Computed values

Cu1 O3 V1 [R3c] (spin-restricted) was studied in r2SCAN+U, where its density equals 5.45 g/cm³.
Cl2 Cs3 I1 [P4/mmm] was studied in r2SCAN+rVV10, where its energy of formation equals -2.1 eV/atom.
3R-TaS$_2$ was studied in r2SCAN+rVV10, where its volume equals 20 Å³/atom. As measured, TaS2 (Fmm2) has a volume of 35.06 Å³/atom (diffraction).
O4 Pt1 Zn2 [P1] was studied in r²SCAN, where its net moment equals 0.0 μB/atom.
A (10-11)-oriented surface of hexagonal NbB$_2$ was studied in r²SCAN, where its work function equals 4.4 eV. In the lab, NbB2 (P6/mmm) shows a work function of 3.65 eV (probably effective work function, thermionic emission).
Within r²SCAN, C3 Mo2 Ta1 [P6$_3$/mmc] is found to have a net moment of 0.0 μB/atom.
A (101)-oriented surface of Cu2 Ge1 O4 Zn1 [Pc] was studied in r²SCAN (remark: may be polar), where its surface energy equals 0.7 J/m2.
A (40-1)-oriented surface of Cd1 Li2 Si1 Te4 [C2/m] was studied in r2SCAN+rVV10 (remark: perhaps lowered by a distortion), where its surface energy equals 0.3 J/m2.
Within r²SCAN, the (11-2) surface of FeSiB [C2/m] is found to have a work function of 4.8 eV.
Al20 Ga1 V2 [Fd-3m] (compare: mixture) was studied in RPBE, where its volume in RPBE equals 16.91 Å³ per atom and its formation energy in RPBE equals -0.091 eV per atom.
WC-type MoP was studied in r²SCAN, where its shear modulus equals 146 GPa and its Young's modulus equals 362 GPa.
Pd2AgAu3 [Amm2] was studied in r²SCAN, where its bulk modulus equals 154 GPa.
Within r2SCAN+D4, C7 Y1 [C2/m] is found to have a volume of 10 Å³/atom.
O4 Pb1 U1 [Pbcm] was studied in r²SCAN, where its electronic permittivity by r2SCAN equals 5.51.
Within r2SCANh, Ag1 Cu15 Pb1 S32 Sn8 Zn7 [P1] is found to have an energy above competing phases of 24 meV/atom.
Within r²SCAN, Lu1 O6 Ti8 [P2/m] is found to have an energy of formation of -2.3 eV/atom.
Within r²SCAN, Au3 La2 Sn5 [Cmc2$_1$] is found to have a volume of 26 Å³/atom.
Ca1 Ni5 [P6/mmm] was studied in r²SCAN, where its bulk modulus equals 139 GPa.
Within r2SCAN+U, Ba4 Cr1 Mn4 O32 S7 [P3] is found to have a volume of 15 Å³/atom.
Within r2SCAN+rVV10, Cd2 Li2 S3 [R-3m] is found to have a theoretical least direct gap of 2.42 eV and a theoretical band gap with spin-orbit coupling of 2.26 eV.
A (102)-oriented surface of Fe1 Mn1 Si2 [P2$_1$] was studied in r²SCAN, where its surface energy equals 1.9 J/m2.
Within HSE06, BaBi2O6 [Pnma] is found to have a theoretical least direct gap of 1.62 eV, a theoretical band gap with spin-orbit coupling of 1.65 eV, a density of 7.79 g/cm³ and an energy above competing phases of 61 meV/atom. Experiment gives BaBi2O6 (P-31m) an optical gap of 2.6 eV (diffuse reflectance).
The (201) surface of Zr3TaC4 [Cmmm] was studied in the study of adsorption in HSE06+D4 (starting from r2SCAN's structures), where its adsorption energy of H by HSE06+D4 equals -0.41 eV.
Ge7 La14 Na2 Te8 [R-3m] was studied in r²SCAN, where its bulk modulus equals 51 GPa.